We ran rev-vdW-DF2 on TaTiSe$_4$ (C2/m) and found that its computed band gap is 0.00 eV. When CaAuGa6 (P4/mmm) (at 20 GPa) is calculated with GGA-PBEsol, the computed band gap is 0.00 eV. In the lab, AlN (zincblende, F-43m) at ambient pressure shows a band gap of 5.4 eV (298 K). When aluminium nitride (AlN) (F$\bar{4}$3m) (under 12 GPa) is calculated with r2SCAN meta-GGA, the computed band gap is 3.97 eV. When Ga5N2P3 (R3m) is calculated with mTASK, the computed band gap is 0.00 eV. When NiCu$_4$Si$_2$S$_7$ (C2) (under 6 GPa) is calculated with GGA-PBEsol, the computed band gap is 0.00 eV. We ran GGA-PBEsol on Cs$_2$H$_2$SSe (P$\bar{1}$) and found that its computed band gap is 2.84 eV. Experiment gives MgGeN2 (Pna21) a band gap of 4.28 eV (film, optical transmittance). We ran HSE06 hybrid DFT on magnesium germanium nitride (MgGeN$_2$) (R$\bar{3}$m) (uniaxial strain ∥ [1$\bar{1}$00]: +1%, transverse dimensions constant) and found that its computed band gap is 3.76 eV. When C$_7$H$_9$N (Fdd2) (under 0.5 GPa) is calculated with DD-r²SCANH, the computed band gap is 7.06 eV. We ran RS-DDH on CdZnTe$_2$ (P$\bar{4}$m2) (-3% [110] uniaxial strain) and found that its computed band gap is 1.50 eV. When GeIBr2 (C2/m) (at 2 GPa) is calculated with DD-r²SCANH, the computed band gap is 3.75 eV. We ran HSE06 hybrid DFT on ZnAg$_3$Y$_4$ (P4/mmm) (biaxially strained by +2% in the (001) plane) and found that its computed band gap is 0.00 eV. We ran GGA-PBEsol on Ba4Rh2AgAuN2 (P4/mmm) (P4/mmm order with 100% unlike pairs) and found that its computed band gap is 0.00 eV. Experimentally, S (orthorhombic, Fddd) has a band gap of 2.6 eV. We ran r²SCAN+D3(BJ) on S (C2/c) and found that its computed band gap is 2.24 eV. We ran HSE06 hybrid DFT on ordered PdTe0.5Se0.5S (P1) (P1 site ordering, fraction of unlike pairs = 67%) and found that its computed band gap is 1.05 eV. When Ag2PbSiO4 (I-4) (at 8 GPa) is calculated with rMGGAC, the computed band gap is 1.78 eV. We ran r2SCAN meta-GGA on Si$_5$Ge$_3$C$_2$ (Cm) (under 6 GPa) and found that its computed band gap is 0.00 eV. We ran r2SCAN meta-GGA on PtMn$_2$Cr (Fm$\bar{3}$m) (at the lattice parameters of CrMn$_2$Co) (remark: doubtful) and found that its computed band gap is 0.00 eV. In the lab, unstrained Bi2O3 (α, monoclinic, P21/c) shows a band gap of 2.85 eV. We ran r2SCAN meta-GGA on alpha-bismuth sesquioxide (P2$_1$/c) (-2% [100] uniaxial strain) and found that its computed band gap is 2.75 eV. We ran AM05 on Ba3Au2Zn2P4 (P-3m1) (at 8 GPa) and found that its computed band gap is 0.00 eV. When ZnCu$_2$GeS$_2$Te$_2$ (C2) (biaxially strained by +2.4% in the (001) plane, cell otherwise fixed) is calculated with HSEsol+SOC, the computed band gap is 0.80 eV. When Cd$_3$MgO$_4$ (Pmmm) (biaxially strained by +1.5% in the (001) plane) is calculated with HSE06 hybrid DFT, the computed band gap is 1.27 eV. We ran M06-SX on lead niobate (PbNb$_2$O$_6$) (Pmma) (at the lattice parameters of BaNb$_2$O$_6$) and found that its computed band gap is 3.65 eV. Measurements on CuAg3S2 (room-temperature tetragonal, I41/amd) find a band gap of 1.05 eV (powder, 300 K, diffuse reflectance). We ran r²SCAN+D4 on CuAg$_3$S$_2$ (I4$_1$/a) and found that its computed band gap is 1.37 eV. As measured, Ga3InN4 (alloy, P63mc) has a band gap of 2.55 eV (film, 105 nm, 295 K, optical transmission). We ran GGA-PBEsol on Ga$_3$InN$_4$ (R3m) (strained +3% in shear between [0001] and [1$\bar{1}$00]) and found that its computed band gap is 0.54 eV. We ran HSE06 hybrid DFT on GaSc$_6$LaN$_8$ (C2/m) and found that its computed band gap is 0.65 eV. We ran HSEsol on Ni3Zn3Ga2 (Pmmm) and found that its computed band gap is 0.00 eV. As measured, Sb2Te3 (R-3m) has a band gap of 0.3 eV (rhombohedral). We ran M06-SX on α-diantimony tritelluride and found that its computed band gap is 0.53 eV. We ran AM05 on Ni$_6$GaZr (P4/mmm) and found that its computed band gap is 0.00 eV. When C$_7$H$_6$ClNO$_4$S (P$\bar{1}$) (-1.5% [001] uniaxial strain) is calculated with optB86b-vdW (remark: doubtful: the cell may not be fully relaxed), the computed band gap is 2.48 eV. When Re$_4$YBaP$_4$ (P4/mmm) (under 3 GPa) is calculated with HSE06 hybrid DFT, the computed band gap is 0.00 eV. When AgCdHgBSe4 (I-4) (uniaxial strain ∥ [100]: +3%) is calculated with evGW0@r²SCAN, the computed band gap is 0.60 eV. We ran GGA-PBEsol on GaAlN$_2$ (P3m1) (-1.2% [11$\bar{2}$0] uniaxial strain) and found that its computed band gap is 2.37 eV.